{"compound": "Mg2 N4 Si1 Sn1", "space_group": "I-4, tetragonal", "method": "HSE06@PBE", "calculated width of the largest electronic gap close to EF [eV]": 3.229, "calculated E_gap (HOMO-LUMO) [eV]": 3.229}
{"compound": "S3 Sb2", "space_group": "C2/m, monoclinic", "system": "Br incorporated on the S sublattice (BrS) (3-fold site), 1 in 18", "observed": "undoped S3 Sb2 (antimonite, Pnma): band gap = 1.7 eV", "method": "PBE0", "remark": "doubtful: the moment doesn't fit the electron count, so bands are partly filled on this k-mesh", "calculated width of the largest electronic gap close to EF [eV]": 0.545, "calculated E_gap (HOMO-LUMO) [eV]": 0.000, "net spin magnetic moment per cell [Bohr magnetons]": 0.749, "maximum spin magnetic moment on a single atom [Bohr magnetons]": 0.220}
{"compound": "F12 O1 Rb2 Zr3", "space_group": "R-3m, rhombohedral", "method": "PBE0@PBE", "calculated width of the largest electronic gap close to EF [eV]": 8.791, "calculated E_gap (HOMO-LUMO) [eV]": 8.791}
{"compound": "As5 Ga6 P1", "space_group": "P3m1, trigonal", "system": "Si incorporated on the Ga sublattice (SiGa) (site 4 of 6), 1 in 18", "method": "HSE06 hybrid DFT", "remark": "doubtful", "calculated width of the largest electronic gap close to EF [eV]": 0.924, "net spin magnetic moment per cell [Bohr magnetons]": 0.468, "maximum spin magnetic moment on a single atom [Bohr magnetons]": 0.037}
{"compound": "Cd2Mg2S3Se", "space_group": "Pmm2", "system": "Bi substituting for Mg (next to 4 S), 12.5% Bi", "method": "PBEsol+D3(BJ)", "remark": "doubtful", "calculated width of the largest electronic gap close to EF [eV]": 1.778}
{"compound": "Hf1 Mg2 O6 Si1", "space_group": "R3, rhombohedral", "method": "r2SCAN+D3(BJ)", "calculated width of the largest electronic gap close to EF [eV]": 5.707, "calculated E_gap (HOMO-LUMO) [eV]": 5.707}
{"compound": "Ag1 O3 Ta1", "space_group": "R-3c, rhombohedral", "system": "neutral Ag-on-Ta antisite defect (AgTa), 30-atom cell", "method": "HSE06@PBE", "calculated width of the largest electronic gap close to EF [eV]": 2.243, "calculated E_gap (HOMO-LUMO) [eV]": 0.781}
{"compound": "MnIn2O4", "space_group": "Fd-3m", "system": "neutral In-on-Mn antisite, 28-atom cell", "method": "HSE03", "remark": "doubtful: the moment doesn't fit the electron count, so bands are partly filled on this k-mesh", "calculated width of the largest electronic gap close to EF [eV]": 1.122, "calculated E_gap (HOMO-LUMO) [eV]": 0.000, "net spin magnetic moment per cell [Bohr magnetons]": 5.5, "maximum spin magnetic moment on a single atom [Bohr magnetons]": 4.530}
{"compound": "Mo1 S1 Se1", "space_group": "P-6m2, hexagonal", "system": "neutral S-site vacancy (VS), 24-atom cell", "observed": "Mo1 S1 Se1 (P3m1): optical gap = 1.78 eV (film, 1 layer, 0 K, photoluminescence of the neutral exciton)", "method": "HSEsol", "calculated width of the largest electronic gap close to EF [eV]": 0.482, "calculated E_gap (HOMO-LUMO) [eV]": 0.482}
{"compound": "In1 N3 Sc1 Y1", "space_group": "P3m1, trigonal", "method": "DFT-LDA", "calculated width of the largest electronic gap close to EF [eV]": 1.101, "calculated E_gap (HOMO-LUMO) [eV]": 1.101}
{"compound": "In1 O3 Sc1", "space_group": "P6₃/mmc, hexagonal", "system": "neutral Sc self-interstitial (Scᵢ), 30-atom cell", "method": "WC", "calculated width of the largest electronic gap close to EF [eV]": 1.112, "calculated E_gap (HOMO-LUMO) [eV]": 0.000}
{"compound": "As2 Ga3 P1", "space_group": "P3m1, trigonal", "system": "Se incorporated on the P sublattice (SeP), 1 in 4", "method": "DFT (PBE)", "calculated width of the largest electronic gap close to EF [eV]": 0.244, "calculated E_gap (HOMO-LUMO) [eV]": 0.000}
{"compound": "Mo1 O6 W1", "space_group": "P4mm, tetragonal", "system": "Nb incorporated on the W sublattice (NbW), 1 in 4", "method": "HSE06 hybrid DFT", "calculated width of the largest electronic gap close to EF [eV]": 0.889, "calculated E_gap (HOMO-LUMO) [eV]": 0.000, "net spin magnetic moment per cell [Bohr magnetons]": 1, "maximum spin magnetic moment on a single atom [Bohr magnetons]": 0.100}
{"compound": "LaGaO3", "space_group": "Imma", "observed": "LaGaO3 (Pnma): band gap = 4.4 eV", "method": "r2SCAN+D3(BJ)", "calculated width of the largest electronic gap close to EF [eV]": 4.234, "calculated E_gap (HOMO-LUMO) [eV]": 4.234}
{"compound": "Ge3 N8 Si3", "space_group": "P-6, hexagonal", "system": "neutral Ge-site vacancy (VGe), 42-atom cell", "method": "DFT (PBEsol)", "calculated width of the largest electronic gap close to EF [eV]": 2.470, "calculated E_gap (HOMO-LUMO) [eV]": 0.074}
{"compound": "Cd2 Mg1 S4 Zn1", "space_group": "P3m1, trigonal", "method": "HSE06 hybrid DFT", "calculated width of the largest electronic gap close to EF [eV]": 2.634, "calculated E_gap (HOMO-LUMO) [eV]": 2.634}